Calculated properties

WMo₂ (No. 69) by PBE -> volume 16 Å³ per atom
ordered NiGe₀.₅Si₀.₅ (No. 31) by PBEsol -> volume 12 Å³ per atom
In₆P₅As (No. 8) by PET-MAD-S 1.6 (machine-learned potential) -> volume 26 Å³ per atom
Ba₂LaNbO₆ (No. 12) by PBE -> volume 17 Å³ per atom; vs observed: volume = 15.61 Å³/atom (300 K, diffraction)